Computed values

[PBEsol] defect chalcopyrite ZnGa2Te4: CBM effective mass = 0.33 m0
[GFN1-xTB (tight binding)] cubic BAs (F-43m, #216), (111)-plane biaxial strain: +1.6%: CBM effective mass = 0.36 m0
[PBEsol] zinc-blende ZnS (F-43m), +2% uniaxial strain along [110], other dimensions held: CBM effective mass = 0.17 m0; vs experimental value: unstrained ZnS (zincblende, F-43m): electron mass 0.34 m_e (average mass at zone centre)
[PBE+D3(BJ)] 2H-SnS2 (P-3m1, #164), (0001)-plane biaxial strain: -0.75%: CBM effective mass = 0.38 m0
[r2SCAN] antifluorite Rb2S, uniaxial strain ε = +1.5% along [001]: CBM effective mass = 0.36 m0
[LDA] sphalerite-type CdSe, (111)-plane biaxial strain: +1.6%: CBM effective mass = 0.05 m0; vs experimental value: CdSe (F-43m): electron mass 0.119 m_e (film, doped, 10.5 nm, 4.2 K, cyclotron resonance)
[r2SCAN] ZrSiC2 (P3m1, #156) (remark: doubtful): CBM effective mass = 0.26 m0
[BLYP] MgCN2 (R-3m, #166), (0001)-plane biaxial strain: +1.2%: CBM effective mass = 0.92 m0
[SCAN] BeWO4 (F-43m, #216): CBM effective mass = 2.81 m0
[LDA] defect chalcopyrite ZnGa2S4 (I-4): CBM effective mass = 0.21 m0
[optB88-vdW] cubic BaF2: CBM effective mass = 0.48 m0
[LDA] rutile SnO2 (P42/mnm), +2.25% biaxial strain in the (001) plane: CBM effective mass = 0.17 m0; vs experimental value: unstrained SnO2 (rutile, P42/mnm): electron mass 0.24 m_e
[PBE] rock-salt KBr (Fm-3m): CBM effective mass = 0.39 m0; vs experimental value: electron mass 0.71 m_e (rock salt, polaron mass)
[LDA] RbN3 (P4/mmm, #123): CBM effective mass = 0.61 m0
[r2SCAN] AlBAs2 (P-4m2, #115), (001)-plane biaxial strain: -1%: CBM effective mass = 0.43 m0
[PBE] fluorite CaF2: CBM effective mass = 0.54 m0
[LDA] ordered In0.25Al0.75Sb (R3m, #160) (remark: doubtful): CBM effective mass = 0.19 m0
[r2SCAN] B1 BaTe, (001)-plane biaxial strain: +1% (remark: doubtful): CBM effective mass = 0.39 m0
[PBEsol] Cs2RbI3 (P-3m1, #164): CBM effective mass = 0.28 m0
[BLYP+D3(BJ)] hexagonal Li3Sb: CBM effective mass = 0.28 m0
[mBJ] ZnSe, 2 GPa: CBM effective mass = 0.19 m0; vs experimental value: ZnSe (F-43m) at ambient pressure: electron mass 0.142 m_e (from low-temperature measurements)
[PBEsol] ordered Sc0.5In0.5N (R-3m, #166), applied [0001]–[1-100] shear of +3.6%: CBM effective mass = 0.69 m0
[PBE] CsNa3F4 (Pm-3m): CBM effective mass = 0.54 m0
[r2SCAN] HT-LiCoO2, 10 GPa: CBM effective mass = 1.67 m0
[PBEsol] hexagonal Na3Sb (P63/mmc, #194), (0001)-plane biaxial strain: -1%: CBM effective mass = 0.07 m0
[WC] NaCl-type BaO: CBM effective mass = 0.49 m0; vs experimental value: BaO (phase not stated): electron mass 0.86 m_e (500 to 700 K, polaron, Hall mobility)
[LDA] LiBaAs (P-6m2, #187), 1 GPa: CBM effective mass = 0.12 m0
[mBJ] ordered Mg0.5Zn0.5Se (P3m1, #156): CBM effective mass = 0.22 m0
[PBEsol] antifluorite Li2Se (Fm-3m), +0.8% uniaxial strain along [001] (remark: doubtful): CBM effective mass = 0.37 m0
[r2SCAN] B6P (R-3m, #166), (0001)-plane biaxial strain: +2.4%: CBM effective mass = 0.36 m0
[PBE] HfSiC2 (R3m, #160) (remark: doubtful): CBM effective mass = 0.66 m0
[LDA] scheelite-type SrMoO4: CBM effective mass = 2.38 m0